Computed values

[PBE] tetragonal calcium hafnium tin oxide (Ca₂HfSnO₆) (I4/m, No. 87): D_calc = 6.008 g/cm³, ⟨dNN⟩ = 2.148 Å, length of lattice vector a = 5.656 Å, c-axis lattice parameter = 8.180 Å, avg. NN distance at the Ca site (8 neighbors) = 2.661 Å
[PBEsol] tetragonal cerium ruthenium bismuth oxide (Ce₂RuBiO₆) (P4/mmm, No. 123) (remark: doubtful): D_calc = 8.088 g/cm³, ⟨dNN⟩ = 2.182 Å, length of lattice vector a = 5.841 Å, c-axis lattice parameter = 4.130 Å, avg. NN distance at the Bi site (6 neighbors) = 2.137 Å
[rev-vdW-DF2] monoclinic InB₅N₄As₂ (Cm, No. 8) (remark: doubtful: the cell's symmetry or starting geometry may have kept it from a lower structure): D_calc = 3.779 g/cm³, ⟨dNN⟩ = 1.619 Å, length of lattice vector a = 15.29 Å, lattice constant b = 2.888 Å, c-axis lattice parameter = 9.521 Å, lattice parameter β (conventional cell) = 128.4 °
[r2SCAN] monoclinic scandium aluminate (ScAlO₃) (Cm, No. 8): D_calc = 3.692 g/cm³, ⟨dNN⟩ = 1.887 Å, length of lattice vector a = 11.75 Å, lattice constant b = 3.032 Å, c-axis lattice parameter = 6.336 Å, lattice parameter β (conventional cell) = 107.0 ° [measured: ScAlO3 (perovskite, Pnma): density 4.28 g/cm³]
[PBE] tetragonal ScSi₂TaO₈ (I-4, No. 82): D_calc = 5.887 g/cm³, ⟨dNN⟩ = 1.739 Å, length of lattice vector a = 4.702 Å, c-axis lattice parameter = 10.46 Å, mean distance between the Si site and its first-shell neighbors = 2.007 Å
[PBEsol] cubic Ti-Ni-Ag compound TiNi₂Ag (Fm-3m, No. 225): D_calc = 8.695 g/cm³, ⟨dNN⟩ = 2.568 Å, length of lattice vector a = 5.931 Å, avg. NN distance at the Ag site (8 neighbors) = 2.568 Å
[PBEsol] hexagonal niobium carbide (NbC) (P-6m2, No. 187): D_calc = 7.689 g/cm³, ⟨dNN⟩ = 2.257 Å, length of lattice vector a = 3.026 Å, c-axis lattice parameter = 2.858 Å, avg. NN distance at the C site (6 neighbors) = 2.257 Å [measured: NbC (fcc, Fm-3m): density 7.8 g/cm³ (pyrolytic deposit)]
[r²SCAN+D3(BJ)] trigonal Ga₂B₂N₃P (P3m1, No. 156): D_calc = 4.166 g/cm³, ⟨dNN⟩ = 1.875 Å, length of lattice vector a = 2.620 Å, c-axis lattice parameter = 15.69 Å, mean distance between the Ga site and its first-shell neighbors = 2.546 Å
[PBE] Li2ZnTiO4 (P-6m2): D_calc = 3.675 g/cm³, ⟨dNN⟩ = 1.933 Å, length of lattice vector a = 3.445 Å, c-axis lattice parameter = 8.402 Å, avg. NN distance at the Ti site (5 neighbors) = 1.933 Å
[PBEsol] tetragonal Nb₂TaPO₁₀ (P-4, No. 81): D_calc = 5.249 g/cm³, ⟨dNN⟩ = 1.721 Å, length of lattice vector a = 6.599 Å, c-axis lattice parameter = 4.052 Å, avg. NN distance at the P site (4 neighbors) = 1.564 Å
[PBEsol] NbWS4 (Cmmm): D_calc = 5.951 g/cm³, ⟨dNN⟩ = 2.379 Å, length of lattice vector a = 8.338 Å, lattice constant b = 8.410 Å, c-axis lattice parameter = 3.223 Å, avg. NN distance at the S site (3 neighbors) = 2.401 Å
[PBEsol] Ge (Ia-3), at 8 GPa: D_calc = 6.378 g/cm³, ⟨dNN⟩ = 2.406 Å, shortest Ge nearest-neighbor distance = 2.406 Å [measured: Ge (δ, cubic, Ia-3): density 5846 kg/m³ (metastable, decompressed from high pressure)]
[PBE] V2OSeI2 (P4mm): D_calc = 5.048 g/cm³, ⟨dNN⟩ = 2.554 Å, length of lattice vector a = 3.954 Å, c-axis lattice parameter = 9.484 Å, avg. NN distance at the V site (2 neighbors) = 1.978 Å
[PBEsol] orthorhombic SnZrHfSiS₈ (Pmmm, No. 47): D_calc = 4.381 g/cm³, ⟨dNN⟩ = 2.426 Å, length of lattice vector a = 3.579 Å, lattice constant b = 8.404 Å, c-axis lattice parameter = 8.481 Å, mean distance between the S site and its first-shell neighbors = 2.520 Å
[rev-vdW-DF2] hexagonal ReWSe₂Te₂ (P-6m2, No. 187): D_calc = 9.334 g/cm³, ⟨dNN⟩ = 2.631 Å, length of lattice vector a = 3.483 Å, c-axis lattice parameter = 13.26 Å, avg. NN distance at the Re site (6 neighbors) = 2.533 Å
[r2SCAN] trigonal calcium aluminum silicide (CaAl₂Si₂) (P-3m1, No. 164): D_calc = 2.368 g/cm³, ⟨dNN⟩ = 2.612 Å, length of lattice vector a = 4.137 Å, c-axis lattice parameter = 7.108 Å, avg. NN distance at the Ca site (6 neighbors) = 3.046 Å [measured: a = 4.137, c = 7.131 Å (trigonal CaAl2Si2-type, 298 K, single crystal X-ray diffraction)]
[PBE] rhombohedral LuAP (LuAlO₃) (R3c, No. 161): D_calc = 8.049 g/cm³, ⟨dNN⟩ = 1.949 Å, length of lattice vector a = 5.235 Å, c-axis lattice parameter = 13.04 Å, avg. NN distance at the Lu site (6 neighbors) = 2.262 Å [measured: LuAlO3 (perovskite, Pnma): density 8.3 g/cm³ (single crystal, Ce-activated)]
[PBEsol] hexagonal Pt-Cu compound PtCu (P6₃/mmc, No. 194): D_calc = 16.06 g/cm³, ⟨dNN⟩ = 2.638 Å, length of lattice vector a = 2.690 Å, c-axis lattice parameter = 8.532 Å, avg. NN distance at the Pt site (12 neighbors) = 2.664 Å [measured: PtCu (hongshiite, R-3m): density 15.63 g/cm³]
[PBE] BeBr2 (P3121): D_calc = 3.482 g/cm³, ⟨dNN⟩ = 2.209 Å, length of lattice vector a = 6.256 Å, c-axis lattice parameter = 7.127 Å, avg. NN distance at the Br site (2 neighbors) = 2.218 Å [measured: BeBr2 (Ibam): density 3.5 g/cm³ (298 K)]
[PBEsol] rhombohedral indium gallium antimonide (In₆GaSb₇) (R3m, No. 160): D_calc = 5.655 g/cm³, ⟨dNN⟩ = 2.784 Å, length of lattice vector a = 4.572 Å, c-axis lattice parameter = 78.39 Å, avg. NN distance at the Sb site (4 neighbors) = 2.800 Å
[r2SCAN] Ba2ScNbS6 (Fm-3m): D_calc = 4.151 g/cm³, ⟨dNN⟩ = 2.651 Å, length of lattice vector a = 9.892 Å, avg. NN distance at the S site (2 neighbors) = 2.473 Å
[PBE] hexagonal palladium silicide (PdSi₂) (P6₃/mmc, No. 194): D_calc = 5.876 g/cm³, ⟨dNN⟩ = 2.606 Å, length of lattice vector a = 4.436 Å, c-axis lattice parameter = 5.392 Å, mean distance between the Si site and its first-shell neighbors = 2.823 Å
[PBE] WNb (Cmmm): D_calc = 13.60 g/cm³, ⟨dNN⟩ = 2.795 Å, length of lattice vector a = 3.235 Å, lattice constant b = 4.559 Å, c-axis lattice parameter = 4.582 Å, avg. NN distance at the Nb site (8 neighbors) = 2.800 Å
[PBEsol] cubic SrTiO3 (Pm-3m), +1.5% biaxial strain in the (001) plane: D_calc = 5.044 g/cm³, ⟨dNN⟩ = 2.116 Å, smallest first-neighbour distance of strontium = 2.764 Å, longest center-to-vertex distance in the Sr coordination polyhedron = 2.796 Å, strain along the (001) plane normal = -0.844 % [measured: unstrained SrTiO3 (Pm-3m): density 5.122 g/cm³ (293 K)]
[LDA] monoclinic tungsten ruthenium silicide (WRuSi₄) (C2/m, No. 12): D_calc = 8.494 g/cm³, ⟨dNN⟩ = 2.546 Å, length of lattice vector a = 8.287 Å, lattice constant b = 3.261 Å, c-axis lattice parameter = 6.188 Å, lattice parameter β (conventional cell) = 111.7 °
[PBEsol] WMo (Cmmm): D_calc = 14.98 g/cm³, ⟨dNN⟩ = 2.719 Å, length of lattice vector a = 3.139 Å, lattice constant b = 4.440 Å, c-axis lattice parameter = 4.450 Å, shortest W nearest-neighbor distance = 2.719 Å
[PBEsol] monoclinic niobium tungsten titanium oxide (Nb₂WTiO₈) (Pm, No. 6): D_calc = 6.747 g/cm³, ⟨dNN⟩ = 1.982 Å, length of lattice vector a = 4.837 Å, lattice constant b = 2.866 Å, c-axis lattice parameter = 9.685 Å, lattice parameter β (conventional cell) = 91.00 °
[PBEsol] orthorhombic manganese tetraboride (MnB₄) (Immm, No. 71), AFM stacking of FM (001) layers: D_calc = 4.531 g/cm³, ⟨dNN⟩ = 1.773 Å [measured: MnB4 (monoclinic): density 4.45 g/cm³ (theoretical density)]
[rev-vdW-DF2] trigonal lead bromide (PbBr₂) (P-3m1, No. 164): D_calc = 5.753 g/cm³, ⟨dNN⟩ = 3.058 Å, length of lattice vector a = 4.414 Å, c-axis lattice parameter = 6.278 Å, avg. NN distance at the Br site (3 neighbors) = 3.058 Å [measured: PbBr2 (Pnma): density 6.66 g/cm³ (given as specific gravity)]
[PBEsol] cubic mercury tantalum oxide (Hg₂Ta₂O₇) (Fd-3m, No. 227): D_calc = 10.13 g/cm³, ⟨dNN⟩ = 2.053 Å, length of lattice vector a = 10.47 Å, avg. NN distance at the Hg site (2 neighbors) = 2.267 Å
[PBE] hexagonal In₃Cl₂I (P-6m2, No. 187): D_calc = 4.103 g/cm³, ⟨dNN⟩ = 3.280 Å, length of lattice vector a = 4.553 Å, c-axis lattice parameter = 12.22 Å, mean distance between the In site and its first-shell neighbors = 3.378 Å
[r2SCAN] Ga (R-3m): D_calc = 5.332 g/cm³, ⟨dNN⟩ = 2.520 Å, length of lattice vector a = 7.005 Å, c-axis lattice parameter = 18.39 Å, mean distance between the Ga site and its first-shell neighbors = 2.631 Å [measured: Ga (orthorhombic, Cmce): density 5.904 g/cm³ (302.8 K, solid)]